PrNi5 (P6/mmm): theory against experiment

Lattice constant c: calculated: vdW-DF-cx 3.922 Å; BLYP 4.029 Å; HSEsol 3.887 Å; PBE+D3 3.93 Å; B3LYP 4.089 Å; GGA-PBE 3.97 Å; AM05 3.911 Å; GGA-PBEsol 3.921 Å; revPBE+D3 3.921 Å; revTPSS 3.903 Å; optB88-vdW 3.962 Å; RPBE 4.01 Å; LDA 3.853 Å; r²SCAN 3.927 Å | measured: 3.976 Å
Volume: calculated: LDA 13.13 Å³/atom; PBE+D3 13.78 Å³/atom; r2SCAN+D4 13.73 Å³/atom; GGA-PBE 14.28 Å³/atom; vdW-DF2 15.48 Å³/atom; GGA-PBEsol 13.15 Å³/atom; B3LYP 14.81 Å³/atom; AM05 13.55 Å³/atom; revTPSS 13.54 Å³/atom; optB88-vdW 14.17 Å³/atom; OFR2 13.64 Å³/atom; r²SCAN 13.86 Å³/atom; LAK 14.78 Å³/atom; BEEF-vdW 14.57 Å³/atom | measured: 14.12 Å³/atom (diffraction)